Computed values

r²SCAN+U run on low-temperature tetragonal La2CoO4 finished: crystal density = 6.81 g/cm^3, energy above the convex hull of competing phases = 12 meV atom⁻¹
DFT-r2SCAN run on Lu4Hf3O12 (P-1, triclinic) finished: total magnetic moment per atom = 0.00 μ_B/atom
DFT-r2SCAN run on Cu3Au-type HfRh3 finished: mean atomic volume = 15.0 A^3/atom; vs experiment: volume 14.96 Å³/atom (diffraction)
phonons alone in r²SCAN, at 300 K run on Hf5TaC6 (C2/m, monoclinic) finished: electron mean free path λ at 300 K (r2SCAN) = 13.4 nm
DFT-r2SCAN run on Sc2RuGe2 (P4/mbm, tetragonal) finished: formation energy = -0.85 eV atom⁻¹
r²SCAN+rVV10 run on La3Al2Sn2 (Immm) finished: calculated band gap Eg = 0.00 eV
DFT-r2SCAN run on Co5Al4Si (P4/mmm, tetragonal) finished: width of the photon-energy range with indefinite permittivity = 0.00 eV, metric chroma (C*) = 4, color coordinate L* = 72, a* = 0.00, CIE b* = 4, smallest eigenvalue of the plasma frequency tensor = 3.90 eV
r²SCAN+rVV10 run on C4H7AsO2S2 (P212121) finished: modulus of rigidity (G) = 7 GPa, tensile modulus = 18 GPa